| crystal | symmetry | system | functional | remark | result | experiment |
|---|---|---|---|---|---|---|
| monoclinic Cu2SiSe3 | #9 | (010) in-plane biaxial strain of -1.6% | PBEsol | - | computed Eg (direct) 0.361 eV | - |
| monoclinic Cu2HgSiSeS2Te | #8 | - | HSE06 | - | computed Eg (direct) 1.276 eV | - |
| monoclinic CdZnTe2 | #6 | - | TPSSh | - | computed Eg (direct) 1.648 eV | - |
| tetragonal Sr2Ca2Sb2S | #139 | - | RS-DDH | - | computed Eg (direct) 1.669 eV | - |
| cubic SnO2 | #227 | -3.6% strain applied along the [110] axis | DD-r2SCANH | - | computed Eg (direct) 5.097 eV | SnO2 (P42/mnm): band gap = 3.5 eV (n-type electrode) |
| monoclinic MgSnN2O8 | #12 | - | HSE06 | - | computed Eg (direct) 4.095 eV | - |
| C13H6Te12 | P-1 | - | HSE06+D3(BJ) | doubtful | computed Eg (direct) 0.751 eV | - |
| rhombohedral B5AlN4P2 | #146 | - | LDA | - | computed Eg (direct) 2.598 eV | - |
| monoclinic Cu2CdSiSSe3 | #8 | - | PBE0 | - | computed Eg (direct) 2.326 eV | - |
| orthorhombic In4Se3 | #58 | - | HSE06 | - | computed Eg (direct) 0.745 eV | band gap = 0.62 eV (optical measurement) |
| ZnCdS4 | P21/c | - | SCAN+rVV10 | - | computed Eg (direct) 2.096 eV | - |
| orthorhombic SrLaLiSTe2 | #63 | - | HSE06 | - | computed Eg (direct) 2.049 eV | - |
| Mo3Se4Te2 | P3m1 | at 1 GPa | GW (G0W0 from r2SCAN) | - | computed Eg (direct) 1.211 eV | - |
| orthorhombic C3Si | #51 | - | r2SCAN+rVV10 | - | computed Eg (direct) 0.960 eV | - |
| Li3TaO4 | Pmn21 | - | HSE06 | - | computed Eg (direct) 7.221 eV | Li3TaO4 (alloy, Fm-3m): smallest direct gap = 4.95 eV (diffuse reflectance) |
| delafossite AgAlO2 | #166 | -1.6% strain applied along the [1-100] axis | HSE06 | - | computed Eg (direct) 4.160 eV; strain energy 2.627 meV atom⁻¹; uniaxial normal stress (compression negative) -4.652 GPa | - |
| rhombohedral Cd5Zn3Se6Te2 | #160 | - | HSE06 | - | computed Eg (direct) 0.621 eV | - |
| hexagonal Ba4Ta2O9 | #176 | at p = 4 GPa | GLLB-SC | - | computed Eg (direct) 7.078 eV | - |
| Ba2CdS3 | Pnma | - | HSE06 | - | computed Eg (direct) 3.122 eV | - |
| MgCl2 | - | two-dimensional (2D) nanosheet, +0.5% in-plane biaxial strain | GW (G0W0 from r2SCAN) | doubtful | computed Eg (direct) 10.04 eV | - |
| trigonal TiP2O6F2 | #147 | at p = 1.5 GPa | CAM-B3LYP | - | computed Eg (direct) 7.673 eV | - |
| monoclinic Tl2SnF2Cl4 | #12 | (001) in-plane biaxial strain of -2% | r2SCAN+rVV10 | - | computed Eg (direct) 3.777 eV | - |
| cubic Kr | #225 | at p = 2 GPa | M08-SO | - | computed Eg (direct) 10.55 eV | Kr (solid, Fm-3m) at ambient pressure: band gap = 11.7 eV (from Wannier series limit, n=2 and 3 lines, optical exciton series) |
| cubic CoPSe | #198 | - | HSE06 | - | computed Eg (direct) 2.092 eV | - |